First-principles data

intermetallic Ni$_2$CuSn in P-6m2 was studied in PET-OMat-S (machine-learned potential), where its mean atomic volume equals 15.3 Å³ per atom. In the lab, Ni2CuSn (Fm-3m) shows a volume of 13.05 Å³/atom (diffraction).
Within PBE+U, NaPVO$_4$ in C2/c is found to have a mean atomic volume of 14.4 Å³ per atom.
Within LDA, Cd4ZnO5 in R-3m (-0.8% biaxial strain in the (0001) plane) is found to have a mean atomic volume of 11.9 Å³ per atom.
intermetallic LuNi$_5$ in P6/mmm (under biaxial strain of +2.4% in the (11-20) plane, other dimensions fixed) was studied in revPBE, where its DOS within ~0.2 eV of E$_F$ equals 1.014 states/eV per atom, its spin polarization near the Fermi level equals -30.76 % and its highest spin magnetic moment among all atomic sites equals 0.382 Bohr magnetons.
Within PBE+U, NaV7O12 in R-3 is found to have a magnetic moment of 0.60 Bohr magnetons per atom.
HfZr$_2$Ti$_2$N$_5$ (hafnium zirconium titanium nitride) in I4/mmm (biaxial ε$_∥$ = +1.2%, (110) plane) was studied in SevenNet-0 (machine-learned potential), where its mean atomic volume equals 11.4 Å³ per atom.
MgCo$_2$Sn$_2$S$_2$ (magnesium cobalt tin sulfide) in C2/m (biaxial ε$_∥$ = -1.5%, (001) plane) was studied in PET-OMat-S (machine-learned potential), where its strain energy E$_s$ equals 2.592 meV per atom and its mean in-plane stress σ$_∥$ (positive = tensile) equals -1.597 GPa.
TaP (tantalum phosphide) in P6$_3$/mmc (at p = 2.5 GPa) was studied in PBE (remark: without LO-TO splitting), where its highest phonon wavenumber at q = 0 (without LO–TO splitting) equals 421 cm-1. Experiment gives TaP (non-centrosymmetric body-centred tetragonal (NbAs type), I41md) at ambient pressure a highest zone-centre phonon of 410.9 cm⁻¹ (single crystal, 300 K, polarized micro-Raman).